DFT results

[PBEsol] YP (space group Fm-3m) (remark: without LO-TO splitting): ω_max(Γ) = 256 cm⁻¹
[PBEsol] antiperovskite Rb3AuO (space group Pm-3m) (remark: without LO-TO splitting): ω_max(Γ) = 182 cm⁻¹
[PBEsol] Ga2AlAs3 (space group I-4m2) (remark: without LO-TO splitting): ω_max(Γ) = 373 cm⁻¹
[PET-MAD-S 1.6+D3(BJ) (machine-learned potential)] MgZnSe2 (space group P3m1) (remark: without LO-TO splitting): ω_max(Γ) = 302 cm⁻¹
[PBEsol] NaN3 (space group R-3m), +0.8% biaxial strain in the (0001) plane (remark: without LO-TO splitting): ω_max(Γ) = 2245 cm⁻¹
[PBEsol] NaSbF6 (space group Fm-3m), at 10 GPa (remark: without LO-TO splitting): ω_max(Γ) = 758 cm⁻¹
[PET-OMAD-S (machine-learned potential)] NbIr (space group P4/mmm) (remark: without LO-TO splitting): ω_max(Γ) = 207 cm⁻¹
[GFN1-xTB (tight binding)] α-Sn (space group Fd-3m), +2% uniaxial strain along [111] (remark: without LO-TO splitting): ω_max(Γ) = 213 cm⁻¹ [experiment: Sn (alpha-Sn, diamond structure, Fd-3m): highest zone-centre phonon 197 cm⁻¹ (film, Raman spectroscopy)]
[r2SCAN] Lu (space group P63/mmc), +3% biaxial strain in the (0001) plane (remark: without LO-TO splitting): ω_max(Γ) = 130 cm⁻¹
[PBE] fluorite-type LaH2, +1% biaxial strain in the (001) plane (remark: without LO-TO splitting): ω_max(Γ) = 937 cm⁻¹
[PET-OMAD-S (machine-learned potential)] Al3SbAs2 (space group I-4m2) (remark: without LO-TO splitting): ω_max(Γ) = 359 cm⁻¹
[PBEsol] Ca3SbCl3 (space group Pm-3m) (remark: without LO-TO splitting): ω_max(Γ) = 262 cm⁻¹